DFT results

| Formula | Symmetry | System | Theory | Remark | Result | lab value |
|---|---|---|---|---|---|---|
| wurtzite cadmium telluride (10-10) | - | 11.9 Å thick layer | PBE+D3(BJ) | - | ionization energy 5.2 eV | CdTe (F-43m): ionisation energy = 5.9 eV (photoemission threshold) |
| PbF4 | I4/mmm | sheet, 3 layers | PBE+D3(BJ) | - | calculated band gap E_g 2.2 eV | - |
| orthorhombic GeSi4C (0 1 0) | Imm2 | 3.6 Å thick layer | DFT (PBEsol) | - | surface formation energy 1.0 J/m2 | - |
| thallium(I) oxide | - | 2D sheet | HSE06 hybrid DFT | - | ionization energy 5.2 eV | - |
| orthorhombic ordered In0.5Ga0.5N (0 1 0) | Pmc2_1 | 17.7 Å thick layer | DFT-LDA | - | electron affinity 5.1 eV | - |
| tetragonal WSO2 | P4/mmm | - | SCAN | - | calculated band gap E_g 0.0 eV | - |
| tungstenite (tungsten disulfide) | P6_3/mmc | 2D sheet, 1 ML | DFT (PBE) | - | ionization energy 5.7 eV | WS2 (R3m): ionisation energy = 5.74 eV (film, 1 layer) |
| cubic Si3C5 | P-43m | N atom occupying a Si lattice site, 1 of 12 replaced | DFT (PBEsol) | doubtful | M_tot per cell 0.184 μB; largest local magnetic moment (spin contribution) 0.012 μB | - |